DFT results

According to r²SCAN, Cr3Co7 intermetallic [C2/m] (remark: doubtful: a missing or small moment may come from starting with too little spin, or none) has a mean density of states in a window of roughly ±0.2 eV centred on EF of 1.194 states/eV per atom.
At the HSE06 level, CuCPS [R3m] shows a calculated band gap of 1.52 eV.
According to r²SCAN, GeMg4O5 [I4/mmm] (5 GPa) has an a of 3.034 Å, a cell length c of 21.52 Å, a mass per unit volume of 4.189 g cm⁻³, a ⟨dNN⟩ of 2.066 Å, a shortest bond length from Mg to its first coordination sphere of 2.036 Å and a longest Mg–neighbour distance in the first coordination sphere of 2.280 Å.
According to PET-OMat-S (machine-learned potential), TiCoNiAl intermetallic [P42/mmc] has a relative energy vs. F-43m ordering of 93.97 meV per atom.
According to PET-MAD-S 1.6+D3(BJ) (machine-learned potential), As2S2Se [R-3m] has a modulus of rigidity (Hill average) of 20.64 GPa, a Young's modulus (Voigt–Reuss–Hill average) of 52.71 GPa, an elastic modulus C11 of 93.95 GPa, an elastic modulus C12 of 43.26 GPa, an elastic modulus C13 of 20.72 GPa and an elastic modulus C33 of 40.19 GPa.
At the r2SCAN+D3(BJ) level, PdGeSe4 [P2/m] (+3% biaxial strain in the (100) plane) shows a longest Ge–neighbour distance in the first coordination sphere of 2.590 Å and an out-of-plane strain normal to (100) of -3.553 %.
According to r2SCAN+D3(BJ), AsCl2H5 [Imm2] has an E_f of -0.25 eV atom⁻¹.
At the r²SCAN level, CeFeC2 [Cc] shows an a of 5.277 Å, a unit-cell edge length b of 5.282 Å, a cell length c of 7.329 Å, a mass per unit volume of 7.278 g cm⁻³, a ⟨dNN⟩ of 1.839 Å and a β angle of the conventional unit cell of 100.6 deg.
According to rVV10, C26H16 [P-1] (at 1.5 GPa) (remark: doubtful: the cell isn't fully relaxed) has a cell volume per atom of 8.2 Å^3/atom. Experiment gives C26H16 (P-1) at ambient pressure a volume of 9.28 Å³/atom (123 K, diffraction).
At the r2SCAN+D3(BJ) level, ordered WSe1.25Te0.75 [P3m1] (+1% (0001) biaxial strain) shows a strain-induced change in total energy of 2.644 meV per atom and an average in-plane stress (σxx + σyy)/2 (tensile > 0) of 1.922 GPa.
At the PBEsol level, Ga5Al3N8 [R3m] shows a cell volume per atom of 11.0 Å^3/atom.
At the r²SCAN level, MnFe3PtNi3 intermetallic [Imm2] (-1% (001) biaxial strain) shows a calculated band gap of 0.00 eV.